With r2SCAN meta-GGA, we obtain for AuPdSb2 in P-3m1, no. 164 (P = 2 GPa) a cell volume per atom of 22 A^3/atom.
Calculations on Mn2Ir in C2/m (at 6 GPa) with r2SCAN meta-GGA yield a DOS near EF (about ±0.2 eV) of 0.941 states/eV per atom.
With MACE-MPA-0 (machine-learned potential), we obtain for Ta3W5 in R32 a cell volume per atom of 17 A^3/atom.
Calculations on MnNa2Se4Sn in I-4, no. 82 with DD-PBE0 yield a computed band gap of 2.0 eV.
With DFT (PBEsol), we obtain for PtTi3 in Pm-3m, no. 221 (remark: without LO-TO splitting) a top zone-centre optical mode of 294 1/cm.
With MACE-MPA-0 (machine-learned potential), we obtain for AsBiY2 in P4/mmm, no. 123 an elastic stiffness c44 of 29.01 GPa, a ν (Hill average) of 0.235, a longitudinal wave speed cL in a polycrystal of 4.135 km s⁻¹, a shear sound speed (polycrystalline) of 2.435 km s⁻¹ and an elastic Debye temperature θD of 263.1 K.
Calculations on a sheet of PbI2 (lead diiodide) (strained +1% along both in-plane axes) with DFT (PBEsol) yield an EA of 4.0 eV.
With r2SCAN meta-GGA, we obtain for GdVO4 in I41/amd (remark: doubtful) a hole eff. mass (directional harmonic avg.) of 6.499 m_0.
Calculations on PbO2 (lead(IV) oxide) in I41/amd, no. 141 with r2SCAN meta-GGA yield a cell volume per atom of 16 A^3/atom. In the lab, PbO2 (P42/mnm) shows a volume of 13.88 Å³/atom (diffraction).
With r2SCAN+SOC, we obtain for Ag2AlBaSe4 in I-42m, no. 121 a cell volume per atom of 26 A^3/atom.
With DFT (PBEsol), we obtain for Bi2Cr2Ra in I4/mmm, no. 139 (remark: not the ground state) an E_form of 0.1 eV atom⁻¹.
With DFT (PBEsol), we obtain for Ga2Lu6N in Fm-3m, no. 225 (remark: without LO-TO splitting) a top zone-centre optical mode of 439 1/cm.
With BLYP, we obtain for Pt3S4 in R-3m, no. 166 (P = 1 GPa) a DOS near EF (about ±0.2 eV) of 0.309 states/eV per atom.
With DFT (PBEsol), we obtain for GeS2Sc2Te2 in Imm2, no. 44 an E_form of -1.0 eV atom⁻¹.
With DFT-LDA, we obtain for Zr4Pt7Ge6 in Im-3m (remark: doubtful: it includes the strain energy of another functional's geometry) an E_form of -0.8 eV atom⁻¹.
With vdW-DF-C09, we obtain for Co6NiTa2V2 in P3m1, no. 156 a computed band gap of 0.0 eV.
With DFT (PBEsol), we obtain for RbIBr2 in R-3m an electron effective mass of 0.81 m_0.
Calculations on Al4Cr3 in I4/mmm, no. 139 (under biaxial strain of -1.6% in the (001) plane) with DFT-LDA yield a DOS near EF (about ±0.2 eV) of 0.541 states/eV per atom, a spin polarisation near the Fermi level of -6.87 % and a maximum spin magnetic moment on a single atom of 1.577 Bohr magnetons.
Calculations on Lu2NiO6V in R-3, no. 148 (constrained to the La2VNiO6 lattice) with r2SCAN meta-GGA yield a total magnetic moment per atom of 0.3 μ_B/atom.
With PET-MAD-S 1.6 (machine-learned potential), we obtain for Cd8Ge in I4/mmm, no. 139 a cell volume per atom of 21 A^3/atom.
Calculations on GePZr3 in Cm, no. 8 (Cm ordering, 50% unlike pairs) with PET-OMAD-S (machine-learned potential) yield a bulk modulus of 122 GPa.
Calculations on C30H36Br2N2O4 in P-1, no. 2 (P = 1.5 GPa) with optB88-vdW yield a computed band gap of 1.3 eV.
With r2SCAN+rVV10, we obtain for C5FeS5 in C2/c (remark: doubtful) an electron effective mass of 2.96 m_0.
With r2SCAN+SOC, we obtain for Al4Cu2NbTa in C2, no. 5 (remark: doubtful: it includes the strain energy of another functional's geometry) an E_form of -0.2 eV atom⁻¹.